First-principles data

formula	space group	system	method	remark	result	observed
monoclinic CuGaSSe	Cc	under 4 GPa pressure	DFT (PBEsol)	-	volume change -4.458 %	-
tetragonal AgInI2	I4/mcm	+2% (110) biaxial strain	DFT (PBEsol)	doubtful	relative permittivity ε_r (electronic contribution, averaged over directions) 8.050; long-wavelength refractive index n_∞ averaged over polarisation directions 2.837	-
monoclinic ZrWO5	Pm	-	DFT (PBEsol)	-	volume 13.7 Å³ per atom	-
orthorhombic Ca2ZnF6	Immm	-	PET-MAD-S 1.6 (machine-learned potential)	-	formation enthalpy -3.65 eV/atom	-
rhombohedral VGe2Sb	R3m	-	PBE+SOC	-	D(E) averaged from about 0.2 eV below to about 0.2 eV above E_F 0.745 states/eV per atom; ⟨v_F⟩ 2.484 10⁵ m/s	-
hexagonal aluminum monophosphide	P6_3/mmc	-	GFN1-xTB (tight binding)	doubtful: it relaxed to a cell whose proportions differ from the given one's by over 8%	volume 29.3 Å³ per atom	-
trigonal MgCd2ZnO4	P3m1	-	MACE-MPA-0 (machine-learned potential)	-	elastic stiffness constant C44 22.03 GPa	-
rhombohedral Ti4HfCN4	R3m	-	vdW-DF	-	D(E) averaged from about 0.2 eV below to about 0.2 eV above E_F 0.396 states/eV per atom	-
Mg2HgZnO4	Amm2	-	DFT-LDA	-	electron effective mass m* 0.20 m₀	-
Tl3AsSe3	R3m	-	DFT (PBE)	-	hole effective mass (harmonic mean over directions) 0.403 m₀	-
monoclinic SiC3O8	C2	-	SevenNet-l3i5+D3(BJ) (machine-learned potential)	-	formation enthalpy -1.32 eV/atom	-
TaWMo6	Pm	-0.5% biaxial strain in the (001) plane	AM05	-	D(E) averaged from about 0.2 eV below to about 0.2 eV above E_F 0.541 states/eV per atom	-
cubic MgZn3S4	Pm-3m	-	DFT (PBE)	-	formation enthalpy -0.72 eV/atom	-
monoclinic ScGaO3	C2/m	-	MACE-MPA-0+D3(BJ) (machine-learned potential)	-	formation enthalpy -2.94 eV/atom	-
Cu2InGaO4	Pnnm	-	DFT (PBE)	doubtful	hole effective mass (harmonic mean over directions) 3.077 m₀	-
MgZnO2	P4/mmm	+1.5% biaxial strain in the (001) plane, other dimensions held	r2SCAN meta-GGA	-	computed energy gap 2.14 eV	MgZnO2 (alloy, P63mc): band gap 4.5 eV (film)
Mo2S2SeTe	P3m1	-	r2SCAN+D3(BJ)	-	lattice constant a 3.289 Å; c-axis lattice parameter 12.96 Å; D_calc 6.327 g cm⁻³; average nearest-neighbour interatomic distance 2.482 Å	-
B2 CoGa	Pm-3m	-	RPBE	-	formation enthalpy -0.23 eV/atom	formation enthalpy -71 kJ/mol (B2)
monoclinic BiP6	C2/m	[001] axis strained uniaxially by +1.5%	DFT-LDA	-	D(E) averaged from about 0.2 eV below to about 0.2 eV above E_F 0.407 states/eV per atom	-
Tl3NbS2Se2	Fmm2	-3.6% biaxial strain in the (001) plane	PET-MAD-S 1.6 (machine-learned potential)	-	ΔE vs. the undeformed cell 12.37 meV per atom; half-trace of the in-plane stress tensor (compression negative) -1.902 GPa	-
rhombohedral BiNbC2	R3m	-	PBE+D3(BJ)	without LO-TO splitting	maximum zone-center phonon frequency (no LO-TO splitting) 704 cm^-1	-
diantimony trisulfide	-	atomically thin sheet	HSE06@PBE	-	electron affinity χ 4.86 eV	-
monoclinic PdNiGe2	P2_1/c	-1.5% (001) biaxial strain	SevenNet-0 (machine-learned potential)	-	volume 15.0 Å³ per atom	-
MgZnHgTe3	Imm2	+2% biaxial strain in the (001) plane, other dimensions held	r2SCAN meta-GGA	-	average nearest-neighbour interatomic distance 2.774 Å; minimum first-shell distance around Hg 2.862 Å; longest Hg–neighbour distance in the first coordination sphere 2.873 Å	-